Calculated properties

With r²SCAN, we obtain for Co2VSi (Fm-3m) a site magnetic moment (max.) of 1.20 μ_B, a magnetic polarization J of 0.78 T, a magnitude of the spin polarisation of the Fermi-level density of states of 100 % and an energy of the lowest non-ferromagnetic order relative to the ferromagnetic state of 99 meV per magnetic atom.
With r²SCAN, we obtain for Co₁₅La₂Mn₂ (R3̄m) a site magnetic moment (max.) of 3.53 μ_B, a magnetic polarization J of 1.44 T, a magnitude of the spin polarisation of the Fermi-level density of states of 43 % and an energy of the lowest non-ferromagnetic order relative to the ferromagnetic state of 90 meV per magnetic atom.
With r²SCAN+rVV10, we obtain for CCoTm (P4₂/mmc) (remark: 4f moments left out) a site magnetic moment (max.) of 1.29 μ_B, a magnetic polarization J of 0.00 T, a magnitude of the spin polarisation of the Fermi-level density of states of 0.00 % and an energy of the lowest non-ferromagnetic order relative to the ferromagnetic state of -56 meV per magnetic atom.
Calculations on Ba₂MoO₄ (I4/mmm) with r²SCAN yield a site magnetic moment (max.) of 0.91 μ_B, a magnetic polarization J of 0.00 T, a magnitude of the spin polarisation of the Fermi-level density of states of 0.00 % and an energy of the lowest non-ferromagnetic order relative to the ferromagnetic state of -59 meV per magnetic atom.
Calculations on Mn3FeGe2 (Ibam) with r²SCAN+rVV10 yield a site magnetic moment (max.) of 3.69 μ_B, a magnetic polarization J of 0.00 T, a magnitude of the spin polarisation of the Fermi-level density of states of 0.00 % and an energy of the lowest non-ferromagnetic order relative to the ferromagnetic state of -9 meV per magnetic atom.
With r²SCAN, we obtain for Sc6FeCu5 (Immm) a site magnetic moment (max.) of 1.62 μ_B, a magnetic polarization J of 0.00 T, a magnitude of the spin polarisation of the Fermi-level density of states of 0.00 % and an energy of the lowest non-ferromagnetic order relative to the ferromagnetic state of -4 meV per magnetic atom.
Calculations on dysprosium manganite (DyMnO₃) (Pnma) with r²SCAN+U (remark: 4f moments left out) yield a site magnetic moment (max.) of 3.34 μ_B, a magnetic polarization J of 0.82 T and an energy of the lowest non-ferromagnetic order relative to the ferromagnetic state of 4 meV per magnetic atom.
Calculations on CaLuMn4Si4 (P4/mmm) with r²SCAN yield a site magnetic moment (max.) of 3.25 μ_B, a magnetic polarization J of 0.00 T, a magnitude of the spin polarisation of the Fermi-level density of states of 0.00 % and an energy of the lowest non-ferromagnetic order relative to the ferromagnetic state of -69 meV per magnetic atom.
Calculations on CaGdAlO4 (I4mm) with r²SCAN yield a site magnetic moment (max.) of 6.85 μ_B, a magnetic polarization J of 0.00 T and an energy of the lowest non-ferromagnetic order relative to the ferromagnetic state of -1 meV per magnetic atom.
Calculations on Al₃Fe₅ (Im3̄m) with r²SCAN yield a site magnetic moment (max.) of 2.77 μ_B, a magnetic polarization J of 1.41 T, a magnitude of the spin polarisation of the Fermi-level density of states of 50 % and an energy of the lowest non-ferromagnetic order relative to the ferromagnetic state of 23 meV per magnetic atom.
With r²SCAN, we obtain for AgCoF₆ (P1̄) a site magnetic moment (max.) of 2.87 μ_B, a magnetic polarization J of 0.00 T and an energy of the lowest non-ferromagnetic order relative to the ferromagnetic state of -7 meV per magnetic atom.
Calculations on RhSc₃Si₃ (Pnma) with r²SCAN (remark: the magnetic order is undecided) yield a site magnetic moment (max.) of 0.06 μ_B, a magnetic polarization J of 0.02 T and a magnitude of the spin polarisation of the Fermi-level density of states of 18 %.
Calculations on Co3Pt7 (C2/m) with r²SCAN yield a site magnetic moment (max.) of 2.27 μ_B, a magnetic polarization J of 0.72 T, a magnitude of the spin polarisation of the Fermi-level density of states of 25 % and an energy of the lowest non-ferromagnetic order relative to the ferromagnetic state of 30 meV per magnetic atom.
Calculations on MoO₅P (P4/n) with r²SCAN+U+rVV10 (remark: the magnetic order is undecided) yield a site magnetic moment (max.) of 0.43 μ_B, a magnetic polarization J of 0.15 T and an energy of the lowest non-ferromagnetic order relative to the ferromagnetic state of 0.0 meV per magnetic atom.
Calculations on Co13Ir2 (P-1) with r²SCAN yield a site magnetic moment (max.) of 2.02 μ_B, a magnetic polarization J of 1.78 T, a magnitude of the spin polarisation of the Fermi-level density of states of 60 % and an energy of the lowest non-ferromagnetic order relative to the ferromagnetic state of 55 meV per magnetic atom.
Calculations on Mn8Co (I4/mmm) with r²SCAN+rVV10 yield a site magnetic moment (max.) of 3.75 μ_B, a magnetic polarization J of 0.00 T and a magnitude of the spin polarisation of the Fermi-level density of states of 0.00 %.
With r²SCAN+U, we obtain for LaFe3(BO3)4 (R32) a site magnetic moment (max.) of 4.03 μ_B, a magnetic polarization J of 0.00 T and an energy of the lowest non-ferromagnetic order relative to the ferromagnetic state of -18 meV per magnetic atom.
Calculations on Fe9Ga2O12 (P-1) with r²SCAN+U yield a site magnetic moment (max.) of 3.47 μ_B, a magnetic polarization J of 0.00 T and an energy of the lowest non-ferromagnetic order relative to the ferromagnetic state of -32 meV per magnetic atom.
With r²SCAN, we obtain for Ba₄BiO₆ (R3̄c) (remark: the magnetic order is undecided) a site magnetic moment (max.) of 0.13 μ_B, a magnetic polarization J of 0.05 T and a magnitude of the spin polarisation of the Fermi-level density of states of 48 %.
Calculations on triclinic copper tungstate (P1̄) with r²SCAN yield a site magnetic moment (max.) of 0.68 μ_B, a magnetic polarization J of 0.00 T and an energy of the lowest non-ferromagnetic order relative to the ferromagnetic state of -15 meV per magnetic atom. In experiments on it, the ordered moment is 0.67 μB (triclinic cuproscheelite, for Cu).
Calculations on manganese orthotitanate spinel (Fd3̄m) with r²SCAN+U yield a site magnetic moment (max.) of 4.22 μ_B, a magnetic polarization J of 0.00 T and an energy of the lowest non-ferromagnetic order relative to the ferromagnetic state of -33 meV per magnetic atom. In experiments on Mn2TiO4 (Fd-3m), the saturation moment per atom is 0.071 μB (β). In experiments on Mn2TiO4 (α, P4122), the ordered moment is 4.8 μB (for Mn, Mn II and Mn III sites, neutron diffraction).
With r²SCAN, we obtain for B₂Mg₂Rh₅V (P4/mbm) (remark: the magnetic order is undecided) a site magnetic moment (max.) of 0.66 μ_B, a magnetic polarization J of 0.00 T, a magnitude of the spin polarisation of the Fermi-level density of states of 0.00 % and an energy of the lowest non-ferromagnetic order relative to the ferromagnetic state of -2 meV per magnetic atom.
Calculations on Cs₂MnTe₂ (Ibam) with r²SCAN+rVV10 yield a site magnetic moment (max.) of 4.33 μ_B, a magnetic polarization J of 0.00 T and an energy of the lowest non-ferromagnetic order relative to the ferromagnetic state of -95 meV per magnetic atom.
With r²SCAN, we obtain for CrNi6In (P4/mmm) (remark: the magnetic order is undecided) a site magnetic moment (max.) of 2.33 μ_B, a magnetic polarization J of 0.17 T, a magnitude of the spin polarisation of the Fermi-level density of states of 80 % and an energy of the lowest non-ferromagnetic order relative to the ferromagnetic state of 2 meV per magnetic atom.